Computed values

DFT-r2SCAN predicts that Fe3Al in Fm-3m (+1.2% biaxial strain in the (111) plane) has an electronic density of states near the Fermi level (within about 0.2 eV) of 0.875 states/eV per atom, an avg. Fermi velocity vF of 3.123 10⁵ m/s, a spin polarisation in the vicinity of the Fermi level of -62.04 %, a max. atomic spin moment ms of 2.682 Bohr magnetons, a strain-induced change in total energy of 2.406 meV/atom and a direction-averaged in-plane stress σip (positive for tension) of 2.951 GPa. Experiment gives unstrained Fe3Al (ordered bcc, Fm-3m) an ordered moment of 2.14 μB (for Fe, Fe site with eight Fe neighbours).
GFN1-xTB (tight binding) predicts that monoclinic GeSi5 in P2/m, No. 10 has a volume per atom of 22 Å3/atom.
DFT-PBEsol gives monoclinic Ti2ZrC in C2/m, No. 12 an electronic density of states near the Fermi level (within about 0.2 eV) of 0.866 states/eV per atom, a G_VRH of 50.11 GPa, a Hill-averaged Young's modulus of 132.3 GPa, an unscreened plasma energy averaged over polarisation directions of 3.634 eV, an orientation-averaged ρλ product of 12.47 10⁻¹⁶ Ω m² and a ν_VRH of 0.320.
PET-OMat-S (machine-learned potential) predicts that monoclinic CsGaBr3 in C2/m, No. 12 (remark: without LO-TO splitting) has a highest Γ-point phonon frequency of 295 cm-1.
DFT-PBEsol predicts that In2Ga2P3Bi in R3m has an elastic tensor component C33 of 116.8 GPa, an elastic tensor component C44 of 26.67 GPa, a ν_VRH of 0.290, an aggregate compressional wave velocity VP of 4.289 km s⁻¹, a transverse elastic wave velocity in the polycrystal of 2.332 km s⁻¹ and a Debye temperature (elastic) of 263.1 K.
r²SCAN+rVV10 gives rhombohedral KRb2Cu3P2 in R-3m, No. 166 a direction-averaged hole mass mh (harmonic mean) of 1.167 m₀.
DFT-r2SCAN predicts that tetragonal Ba2Fe2OS2F2 in I4/mmm, No. 139 has an a of 4.104 Å, a lattice parameter c of 19.23 Å, a density of 5.171 g/cc and an average nearest-neighbor distance of 2.429 Å. Experiment gives it a = 4.124, c = 19.088 Å.
PET-OMat-S (machine-learned potential) gives cubic La3AlS in Pm-3m, No. 221 an aggregate compressional wave velocity VP of 4.181 km s⁻¹, a transverse elastic wave velocity in the polycrystal of 2.301 km s⁻¹ and a Debye temperature (elastic) of 238.5 K.